Computed values

crystal & space group & theory & remark & formation energy [eV/atom] & experimental value \\
\hline
Sc5Ga3 & P63/mcm & SCAN & - & -0.6 & formation enthalpy -475 kJ/mol, or -0.616 eV per atom (give or take 0.021, by high-temperature direct synthesis calorimetry) \\
hexagonal YAuGe & P6$_3$mc, hexagonal & RPBE & - & -0.8 & - \\
C11b Hf$_2$Cu & - & PET-OMat (a learned potential that was trained on PBE), at its own relaxed structure and not DFT's & - & -0.2 & - \\
B2 PdAl & Pm-3m & revPBE & - & -0.9 & PdAl (phase not stated): formation enthalpy -39 kcal/mol (298 K) \\
B11 TiAu & P4/nmm, tetragonal & HSEsol & - & -0.5 & - \\
Ba2BiInSe5 & Cmc21 & r²SCAN & - & -1.4 & - \\
monoclinic AuSe & C2/m, monoclinic & optB88-vdW & - & -0.1 & formation enthalpy -9.008 kJ/mol \\
Sc5Si3 & P63/mcm & BLYP & - & -0.7 & formation enthalpy -719.1 kJ/mol (solute-solvent drop calorimetry at 1473 K) \\
A15 Mo$_3$Al & - & BEEF-vdW, with its ensemble's spread & - & -0.2 & - \\
alpha-CdSO4 & - & PBE & - & -1.3 & formation enthalpy -926.17 kJ/mol (298 K) \\
orthorhombic Os$_2$Si$_3$ & Pbcn, orthorhombic & r2SCAN, corrected for spin-orbit coupling & - & -0.4 & formation enthalpy -49.5 kcal/mol, or -0.429 eV/atom (298 K) \\
γ-CuCl & - & r2SCANh & - & -0.6 & formation enthalpy -137.2 kJ/mol \\
SrTa2O6 & Pnma & RPBE & - & -2.9 & - \\
Ba2YGaTe5 & Cmc21 & r2SCAN, corrected for spin-orbit coupling & - & -1.5 & - \\
h-LuMnO$_3$ & P6$_3$cm, hexagonal & r2SCAN+D4 & - & -3.1 & - \\
monoclinic ZrO2 & P21/c & SCAN & - & -3.8 & formation enthalpy -1080 kJ/mol (monoclinic, 298 K) \\
rhombohedral Co$_3$Sn$_2$S$_2$ & R-3m, rhombohedral & r2SCAN+D4 & - & -0.3 & - \\
triclinic Pb$_2$V$_2$O$_5$(SeO$_3$)$_2$ & P-1, triclinic & RPBE & it relaxed far from the starting structure & -1.5 & - \\
tetragonal BiOCl & P4/nmm, tetragonal & HSEsol & - & -1.3 & formation enthalpy -87.7 kcal/mol, or -1.27 eV/atom (298 K) \\
orthorhombic SrMgSnSe$_4$ & Fdd2, orthorhombic & r2SCAN, corrected for spin-orbit coupling & - & -1.3 & - \\
FeAl & Pm-3m & MS2 & - & -0.3 & formation enthalpy -50 kJ/mol (B2) \\
triclinic AgBiP$_2$S$_6$ & P-1, triclinic & PBEsol & - & -0.3 & - \\
orthorhombic AlOCl & Pmmn, orthorhombic & r2SCAN+rVV10 & - & -2.7 & formation enthalpy -794.8 kJ/mol (powder, 298 K, solution calorimetry) \\
Ba2BiInS5 & Cmc21 & r2SCAN+D3 & - & -1.5 & - \\
Heusler Co2TiAl & Fm-3m & LAK & - & -0.5 & formation enthalpy -220 kJ/mol (powder, 298 K, high-temperature direct synthesis calorimetry) \\
pyrite-type RuS2 & Pa-3 & rVV10 & - & -0.6 & formation enthalpy -48.1 kcal/mol (298 K) \\
dolomite CaMg(CO$_3$)$_2$ & - & HSE06 & - & -2.2 & formation enthalpy -558.8 kcal/mol (298 K) \\
B2 ScCu & Pm-3m & r2SCAN+D3 & - & -0.3 & - \\
cubic Hf3N4 & I-43d & r²SCAN & - & -1.8 & - \\
SnP2S6 & R3 & revPBE & it relaxed far from the starting structure & -0.2 & - \\
monoclinic B$_4$C & Cm, monoclinic & r2SCAN0 & - & -0.1 & B4C (rhombohedral, R-3m): formation enthalpy -72 kJ/mol (298 K) \\
chalcopyrite AgAlSe2 & I-42d & vdW-DF3-opt2 & - & -0.6 & - \\